Q: What does r²SCAN+D3(BJ) give for the (100) surface of MgCdZn2O4 (I-4m2) (8.8 Å film) (remark: doubtful: it includes the strain energy of another functional's geometry)?
A: The surface energy is 0.97 J/m2.

Task: estimate the DFT (r2SCAN) result for the (101) facet of ReNaO4 (I4_1/a, #88) (t_film = 9.8 Å).
Answer: ionization energy 7.44 eV

Task: estimate the r²SCAN+rVV10 result for the (110) surface of Ti2NbIn (Fm-3m) (4.6 Å film).
Answer: work function 4.35 eV

Q: What does hybrid DFT (HSE06) give for the (001) facet of Al2GaMg2 (P2/m, #10) (t_film = 13.8 Å) (remark: doubtful: it includes the strain energy of another functional's geometry)?
A: The surface energy is 0.94 J/m2.

Q: What does hybrid DFT (HSE06) give for Rh3Ni (Fmmm) (remark: doubtful)?
A: The volume is 13.2 Å³/atom.

Q: What does DFT (r2SCAN) give for Pd4Pt2AlIn (I4/mmm)?
A: The density of states within about 0.4 eV of the Fermi level is 0.717 states/eV per atom, the shear modulus (Hill average) is 57.81 GPa, the Young's modulus (Hill average) is 157.5 GPa, the energy of mixing from Pd6AlIn and Pt6AlIn in the Fm-3m structure is -4.019 meV/atom, the Poisson's ratio (Hill average) is 0.362 and the longitudinal speed of sound in a polycrystal is 4.546 km/s.

Task: estimate the DFT-LDA result for a manganese substitutional on copper (Mn_Cu) in BiCu4Mg (F-43m, #216) (1 of 16 replaced) (remark: doubtful).
Answer: density of states within about 0.4 eV of the Fermi level 0.382 states/eV per atom

Task: estimate the hybrid DFT (HSE06) result for CrAs2 (Pnn2).
Answer: theoretical gap between filled and empty levels 0.117 eV and largest spin moment on one atom 2.812 μB

Task: estimate the SCAN+rVV10 result for the (11-20) surface of Li2BaCaP2 (P-3m1) (6.6 Å film).
Answer: electron affinity 2.38 eV

Task: estimate the DFT (r2SCAN) result for the (010) facet of Sn3AgNi3 (Cm, #8) (t_film = 6.1 Å).
Answer: mean distance to the nearest neighbour 2.530 Å, distance between the film's outermost nuclei 4.274 Å and shortest distance between two atoms 2.469 Å

Task: estimate the DFT (PBEsol) result for NiPd7Cu2 (Amm2).
Answer: volume 13.6 Å³/atom

Task: estimate the HSE12 result for a (110)-oriented slab of Fr2Se (ca. 15 Å thick, outermost francium exchanged for rubidium).
Answer: ionization energy 4.01 eV

Task: estimate the hybrid DFT (HSE06) result for a neutral tin-on-selenium antisite defect (Sn_Se) in Sn3TiS6Se2 (C2, #5) (24-atom supercell, elemental reference states) (remark: doubtful: it includes the strain energy of another functional's geometry).
Answer: defect formation energy 1.12 eV

Q: What does hybrid DFT (HSE06) give for the (100) surface of SrGaAlS4 (P4/nbm) (11.0 Å film)?
A: The mean distance to the nearest neighbour is 2.380 Å, the distance between the film's outermost nuclei is 9.945 Å and the shortest distance between two atoms is 2.244 Å.

Task: estimate the PET-OMat-S+D3(BJ) (machine-learned potential) result for Ga6TeSe2S3 (P3m1, #156).
Answer: shear modulus (Hill average) 18.91 GPa, Young's modulus (Hill average) 47.26 GPa, elastic constant C11 93.31 GPa, elastic constant C12 22.69 GPa, elastic constant C13 11.13 GPa and elastic constant C33 37.39 GPa

Q: What does DFT (r2SCAN) give for a germanium substitutional on tin (Ge_Sn) in a sheet of PtSnO4 (25% Ge substitution)?
A: The ionization energy is 7.76 eV.

Task: estimate the AM05 result for the (101) facet of Mn3B2 (P4/mbm, #127) (t_film = 6.4 Å) (remark: doubtful: it includes the strain energy of another functional's geometry).
Answer: surface energy 3.72 J/m2

Task: estimate the DFT-LDA result for an antimony substitutional on magnesium (Sb_Mg) in wurtzite-stannite Cu2MgSiS4 (1 of 4 replaced) (remark: doubtful).
Answer: theoretical widest gap near the Fermi level 0.516 eV
Measurements on undoped Cu2MgSiS4 (Pmn21) find a band gap of 3.2 eV (powder, UV/Vis/NIR diffuse reflectance).

Q: What does MACE-MPA-0+D3(BJ) (machine-learned potential) give for a neutral iodine vacancy defect (Vac_I) in CdCa2I6 (P-31m, #162) (27-atom supercell, elemental reference states)?
A: The defect formation energy is 2.50 eV.

Q: What does DFT-LDA give for Au9MnHf2 (P4/mmm, #123)?
A: The density of states within about 0.4 eV of the Fermi level is 0.860 states/eV per atom, the spin polarisation near the Fermi level is -18.04 % and the largest spin moment on one atom is 4.143 μB.

Task: estimate the PET-OMat-S+D3(BJ) (machine-learned potential) result for the (100) surface of CsLiCu2Br4 (I222) (9.8 Å film).
Answer: surface energy 0.35 J/m2

Q: What does DFT (r2SCAN) give for a selenium substitutional on nitrogen (Se_N) (site 6 of 6) in NbZr4HfN6 (P3m1, #156) (1 of 18 replaced)?
A: The density of states within about 0.4 eV of the Fermi level is 0.327 states/eV per atom.

Task: estimate the hybrid DFT (HSE06) result for Cr substituting for Si in Ag4SiO4 (P42/n) (1 in 4).
Answer: substitution energy 3.31 eV

Task: estimate the DFT (r2SCAN) result for a neutral La vacancy in La3Pd2Ag (R-3c) (24-atom cell).
Answer: density of states within about 0.4 eV of the Fermi level 0.845 states/eV per atom

Q: What does PET-OMAD-S (machine-learned potential) give for the (11-20) facet of ZrSc3 (P-6m2, #187) (t_film = 6.5 Å)?
A: The surface energy is 1.38 J/m2.

Task: estimate the hybrid DFT (HSE06) result for a lead substitutional on germanium (Pb_Ge) (next to 4 Ge) in ordered Ge0.75Si0.25 (Cmcm, #63) (1 of 24 replaced).
Answer: theoretical widest gap near the Fermi level 0.655 eV and theoretical gap between filled and empty levels 0.655 eV

Q: What does DFT (PBEsol) give for the (110) facet of Ni3CoSc4 (P4/mmm, #123) (t_film = 8.8 Å)?
A: The surface energy is 1.53 J/m2.

Task: estimate the hybrid DFT (HSE06) result for the (001) facet of NbNa3Se4 (I-43m, #217) (t_film = 18.4 Å).
Answer: mean distance to the nearest neighbour 2.641 Å, distance between the film's outermost nuclei 17.87 Å and shortest distance between two atoms 2.389 Å

Q: What does WC give for a lead substitutional on aluminum (Pb_Al) in AlNb2C MAX phase (P6_3/mmc, #194) (1 of 8 replaced)?
A: The density of states within about 0.4 eV of the Fermi level is 0.382 states/eV per atom.

Task: estimate the vdW-DF-C09 result for ordered BaSe0.75Te0.25 (I4/mmm, #139).
Answer: volume 37.1 Å³/atom

Task: estimate the PET-OMAD-S (machine-learned potential) result for the (100) surface of TlSe-type InGaSe2 (I4/mcm) (12.1 Å film).
Answer: surface energy 0.17 J/m2

Q: What does DFT (PBEsol) give for beta-AlCo?
A: The density of states within about 0.4 eV of the Fermi level is 0.474 states/eV per atom.